Simulation summary

cubic PdCd$_{3}$ (Pm$\bar{3}$m) (+3% axial strain in the [001] direction) was studied in PET-OMAD-S (machine-learned potential), where its E$_{strained}$ − E$_{unstrained}$ equals 2.281 meV per atom and its longitudinal stress in uniaxial tension (+) or compression (−) equals 1.825 GPa.

monoclinic Nb$_{6}$C$_{5}$ (biaxially strained by +1.2% in the (001) plane) was studied in SevenNet-l3i5 (machine-learned potential), where its V/N equals 12.6 A^3/atom. Experimentally, unstrained Nb6C5 (C2/m) has a volume of 12.00 Å³/atom (diffraction).

Within PBE+U, monoclinic Rb$_{6}$Mn$_{2}$O$_{7}$ (P2$_{1}$/c) is found to have a highest spin moment of any atom of 2.880 μB.

Within PBE, Sr4MgTi3O10 (I4/mmm) (remark: doubtful: it includes the strain energy of another functional's geometry) is found to have an energy relative to the Cm phase of 109.8 meV per atom.

orthorhombic titanium monoboride (Pnma) was studied in PBE, where its maximum distance from Ti to its first-shell neighbors equals 2.557 Å.

hexagonal CeCuSn (P6$_{3}$mc) was studied in SevenNet-l3i5 (machine-learned potential), where its V/N equals 23.2 A^3/atom. Experiment gives CeCuSn (P63/mmc) a volume of 23.84 Å³/atom (diffraction).

trigonal TaNb$_{4}$CrN$_{6}$ (P3m1) (+1.6% axial strain in the [11$\bar{2}$0] direction) was studied in PBEsol, where its calculated band gap equals 0.00 eV.

rhombohedral AuAgGa$_{6}$ (R$\bar{3}$m) was studied in PBE, where its E$_{f}$ equals -0.01 eV per atom.